Simulation summary

Calculations on francium silver gold chloride (Fr2AgAuCl6) (space group I4/mmm, No. 139) with PBEsol yield an orientationally averaged effective hole mass (harmonic average) of 0.338 mₑ, a modulus of rigidity (Hill average) of 9.09 GPa, a Hill-averaged Young's modulus of 23.19 GPa, an elastic modulus C11 of 33.80 GPa and an elastic modulus C12 of 16.43 GPa. Calculations on ordered Sn0.4Si0.2Ge0.4 (space group Cm, No. 8) with PET-MAD-S 1.6 (machine-learned potential) yield a modulus of rigidity (Hill average) of 30.97 GPa, a Hill-averaged Young's modulus of 78.06 GPa, a polycrystalline Poisson's ratio ν (Hill average) of 0.260 and a hardness (Vickers, empirical estimate) of 4.676 GPa. Calculations on a slab model of the (110) surface of Ca-Y-Pt compound CaYPt2 (about 10 Å thick (on the ordered crystal's own axes), with Sc for the outermost Ca) with HISS yield a WF of 3.47 eV. Calculations on the Cr-Ru-Ir-Ga compound CrRuIrGa (space group F-43m, No. 216) with PBEsol+SOC (remark: not the ground state) yield a density of states within about 0.2 eV of the Fermi energy of 0.430 states/eV per atom, a largest on-site spin moment of 2.133 μB and a largest absolute orbital contribution to an atom's magnetic moment of 0.036 μB. With SCAN, we obtain for Ti3NbAl12 (space group Im-3m) (remark: doubtful: it includes the strain energy of another functional's geometry) a ΔE_mix vs. Pm-3m TiAl3 and Pm-3m NbAl3 of 0.324 meV/atom. Calculations on boron substituting for nitrogen (B_N) in CaNiCN (space group P4/nmm, No. 129) (1 in 8) with HSE06 yield a density of states within about 0.4 eV of the Fermi energy of 0.220 states/eV per atom. Calculations on chlorine substituting for sulfur (Cl_S) (next to 4 Cd) in CdZnSSe (space group P3m1, No. 156) (25% Cl) with PBEsol (remark: doubtful) yield a net μ_spin per cell of 0.183 μB and a largest on-site spin moment of 0.044 μB. With HSEsol+SOC, we obtain for the (110) facet of cesium potassium indium chloride (Cs2KInCl6) (space group Fm-3m, No. 225) (15.4 Å film) an ionization potential (IP) of 7.51 eV. With r2SCAN, we obtain for LaAc (space group P4/mmm) (remark: doubtful: the cell and its end members may not have kept one structure) an enthalpy of mixing ΔH_mix with respect to pure Fm-3m actinium and Fm-3m lanthanum of 7.036 meV/atom. With HSE06, we obtain for a neutral cadmium-site vacancy (V_Cd) (site 2 of 2) in AgCd2GaS2Se2 (space group Pm, No. 6) (32-atom cell, from the pure elements) (remark: doubtful: it includes the strain energy of another functional's geometry) an energy of formation of 2.80 eV. With HSE06, we obtain for silver substituting for cobalt (Ag_Co) in C15 TiCo2 (1 in 16) a density of states within about 0.4 eV of the Fermi energy of 0.894 states/eV per atom. With HSE12, we obtain for the (11-20) facet of Co-Cu-Sn-Bi compound CoCuSnBi (space group P3m1, No. 156) (8.1 Å film) a WF of 4.57 eV. Calculations on ordered AlTe0.75S0.25 (space group Pm-3m, No. 221) with r2SCAN yield a mass density of 4.677 g cm⁻³, an average nearest-neighbour interatomic distance of 2.852 Å, an a-axis length of 5.704 Å, a mean Te–neighbor distance (6 nearest neighbors) of 2.852 Å and a mean S–neighbor distance (6 nearest neighbors) of 2.852 Å. Calculations on selenium substituting for sulfur (Se_S) (site 1 of 3) in Rb2SiS3 (space group C2/m, No. 12) (4.17% Se) with HSE06 (remark: doubtful) yield an a-axis length of 13.50 Å. With HSE06, we obtain for the CuSnSbSe3 (010) surface (space group P21/m, No. 11) (10.0 Å film) an electron affinity χ of 4.25 eV. With LDA, we obtain for In3As2P (space group Cmc21, No. 36) (remark: doubtful: it includes the strain energy of another functional's geometry) a formation enthalpy of -0.21 eV atom⁻¹. Calculations on a neutral Pt vacancy (7-fold site) in Ba3Pt7Pd2 (space group C2/m) (36-atom cell, from the pure elements) with HSE06 (remark: doubtful: it includes the strain energy of another functional's geometry) yield an energy of formation of 1.77 eV. Calculations on the Er-V-Ga compound ErV2Ga4 (space group I4/mmm, No. 139) with r2SCAN yield a magnetic moment of 0.44 μ_B/atom. With PBEsol+DMFT, we obtain for the (101) facet of manganese germanide (MnGe2) (space group I4/mcm, No. 140) (13.2 Å film) a maximum dynamically screened moment of a d shell in the paramagnetic state of 2.986 μB and an instantaneous d-shell moment (maximum over sites) of 3.248 μB. With PBEsol, we obtain for a neutral As vacancy (next to 4 Al) in InAl5As6 (space group C2) (48-atom cell) a net μ_spin per cell of 0.999 μB and a largest on-site spin moment of 0.075 μB. With PBEsol, we obtain for a neutral Ba vacancy (site 1 of 3) in Ba2Rh (space group P-3m1) (36-atom cell) a density of states within about 0.4 eV of the Fermi energy of 0.677 states/eV per atom. With HSEsol, we obtain for erbium titanium silicide (ErTiSi) (space group P4/nmm, No. 129) a density of states within about 0.2 eV of the Fermi energy of 0.403 states/eV per atom, an electron spin polarization in an energy window around EF of 42.91 % and a largest on-site spin moment of 3.131 μB. Experiment gives it an ordered moment of 8.4 μB (for Er, 2 K, neutron powder diffraction). With SevenNet-0 (machine-learned potential), we obtain for sulfur substituting for phosphorus (S_P) in zirconium lead phosphide (Zr5Pb3P) (space group P63/mcm, No. 193) (1 in 4) a ΔE_sub of -0.16 eV. Calculations on ordered GaTe0.375Se0.625 (space group Cm, No. 8) with HSE06+D3(BJ) yield a theoretical largest energy gap near the Fermi level of 1.402 eV and a theoretical gap between the highest occupied and lowest unoccupied levels of 1.402 eV.